Computed values

tetragonal AgAlSn2O6 (P4/mmm) / PBEsol (remark: doubtful: it includes the strain energy of another functional's geometry) / formation energy -1.00 eV per atom
monoclinic In4Al2P3Sb3 (Cm) / PET-OMat-S (machine-learned potential) / formation energy -0.16 eV per atom
CaSnTi2O6 (P4/mmm) / PBE / formation energy -2.66 eV per atom
orthorhombic AgSbF2Br2 (Pmn2_1) / PET-MAD-S 1.6+D3(BJ) (machine-learned potential) (remark: doubtful: it relaxed to a cell whose proportions differ from the given one's by over 8%) / formation energy -1.42 eV per atom
trigonal HfSnNbS6 (P3m1) / LDA (remark: doubtful: it includes the strain energy of another functional's geometry) / formation energy -1.10 eV per atom
Ag4AsF (R-3m) / MS2 (remark: doubtful: it includes the strain energy of another functional's geometry) / formation energy -0.18 eV per atom
cubic perovskite lanthanum aluminate / r²SCAN (remark: doubtful: it includes the strain energy of another functional's geometry) / formation energy -3.68 eV per atom [experimental value: LaAlO3 (perovskite, R-3c): formation enthalpy = -1801.6 kJ/mol (298 K)]
HfNbN2 (P-6m2) / PBEsol / formation energy -1.55 eV per atom
trigonal HfV2TaN4 (P3m1) / LDA (remark: doubtful: it includes the strain energy of another functional's geometry) / formation energy -1.58 eV per atom
tetragonal Pb5SSeTe3 (I4mm) / LDA / formation energy -0.41 eV per atom
orthorhombic GeSb2SeTe3 (Imm2) / r²SCAN / formation energy -0.06 eV per atom
monoclinic Zr5WN6 (C2/m) / r²SCAN (remark: doubtful: it includes the strain energy of another functional's geometry) / formation energy -1.63 eV per atom
tetragonal Al2PbSnO6 (P4/mmm) / vdW-DF-C09 / formation energy -0.74 eV per atom
HfSnS2Se2 (Pm) / PET-MAD-S 1.6 (machine-learned potential) (remark: doubtful: it includes the strain energy of another functional's geometry) / formation energy -1.03 eV per atom
monoclinic Fe2CoMn (P2/m) / PBEsol / formation energy 0.08 eV per atom
In2Ga3AlP6 (P3m1) / SevenNet-l3i5 (machine-learned potential) / formation energy -0.37 eV per atom
trigonal InBAl4N6 (P3m1) / LDA (remark: doubtful: it includes the strain energy of another functional's geometry) / formation energy -1.22 eV per atom
AuInCo4Se8 (F-43m) / MACE-MPA-0 (machine-learned potential) / formation energy -0.31 eV per atom
orthorhombic SnSiO4 (C222_1) / SevenNet-l3i5 (machine-learned potential) / formation energy -2.04 eV per atom
TaNbTe2Se2, sheet / SevenNet-0 (machine-learned potential) / formation energy -0.68 eV per atom
monoclinic Ru3NiSi4 (Pm) / SevenNet-0 (machine-learned potential) / formation energy -0.62 eV per atom
orthorhombic MoSnS4 (Cmmm) / rSCAN (remark: doubtful: it includes the strain energy of another functional's geometry) / formation energy -0.38 eV per atom
trigonal CdPbSSe (P3m1) / PBEsol / formation energy -0.42 eV per atom
NbVZn6 (P4/mmm) / SevenNet-0 (machine-learned potential) / formation energy -0.10 eV per atom
rhombohedral Ga4P3As (R-3m) / PBEsol / formation energy -0.06 eV per atom
monoclinic Sn3GeS8 (P2/m) / PBE+D3 / formation energy -0.36 eV per atom
LiPbBi (F-43m) / revPBE / formation energy -0.15 eV per atom
orthorhombic W3MoO12 (Pmmm) / PBE / formation energy -2.05 eV per atom
cubic Sr2TiSnO6 (Fm-3m) / PBEsol / formation energy -2.76 eV per atom
monoclinic SnHf2O6 (C2) / LDA (remark: doubtful: it includes the strain energy of another functional's geometry) / formation energy -2.84 eV per atom
Ni2Si (Pnma) / PET-OMat-S (machine-learned potential) / formation energy -0.55 eV per atom [experimental value: formation enthalpy = -141 kJ/mol (thermochemical value of Oelsen and Samson-Himmelstjerna)]
trigonal calcium nitride fluoride (P-3m1) / SevenNet-0+D3(BJ) (machine-learned potential) / formation energy -2.12 eV per atom